Simulation summary

With PW91, we obtain for AuIn2 [No. 225] ((001) biaxial strain, ε = -1%) a DOS near E_F (about ±0.2 eV) of 0.339 states/eV per atom and a Fermi velocity averaged over the Fermi surface of 11.72 10⁵ m/s. Calculations on InBPSb [No. 160] with vdW-DF-C09 yield a V/N of 22.1 Å³/atom. Calculations on zinc telluride (ZnTe) with DFT (r2SCAN) yield a V/N of 28.6 Å³/atom. In the lab, ZnTe (F-43m) shows a volume of 28.22 Å³/atom (diffraction). Calculations on TiRhNiAl [No. 99] with MACE-MPA-0 (machine-learned potential) yield a minimum optical phonon frequency ω_min at the Γ point (imaginary modes negative) of 130.9 cm⁻¹. Calculations on MoGeC2 [No. 160] (using the MoSiC2 cell parameters) with DFT (r2SCAN) yield an average nearest-neighbor distance of 1.946 Å and an avg. NN distance at the Ge site (4 neighbors) of 1.923 Å. With vdW-DF-cx, we obtain for ordered Ga0.5Al0.5N [No. 156] a V/N of 11.0 Å³/atom. With DFT-PBEsol, we obtain for B3 beryllium telluride a V/N of 22.1 Å³/atom. Calculations on half-Heusler ScPdSb [F-43m] with DFT (LDA) yield a V/N of 20.1 Å³/atom. With PET-OMat-S (machine-learned potential), we obtain for B2PSb [No. 115] (external pressure of 2 GPa) a lattice thermal conductivity at 300 K, averaged over x, y and z of 195.8 W m⁻¹ K⁻¹, a κ_L perpendicular to c at 300 K of 218.8 W m⁻¹ K⁻¹, a c-axis component of the lattice thermal conductivity tensor at 300 K of 150.0 W m⁻¹ K⁻¹ and an isotopically pure lattice thermal conductivity κ_pure at 300 K, averaged over x, y and z of 251.7 W m⁻¹ K⁻¹. Calculations on RuCu [No. 187] with DFT (r2SCAN) yield a minimum optical phonon frequency ω_min at the Γ point (imaginary modes negative) of 122.2 cm⁻¹, a phonon-limited basal-plane resistivity at 300 K of 14.33 μΩ·cm, a c-axis resistivity due to electron-phonon scattering at 300 K of 20.73 μΩ·cm, a λ of 0.709 and an electron mean free path λ (300 K) of 3.429 nm. With DFT (r2SCAN), we obtain for B2 PdCu (remark: doubtful) a DOS near E_F (about ±0.2 eV) of 0.569 states/eV per atom. With PET-OMAD-S (machine-learned potential), we obtain for HgZnSe2 [P3m1] a minimum optical phonon frequency ω_min at the Γ point (imaginary modes negative) of 31.41 cm⁻¹.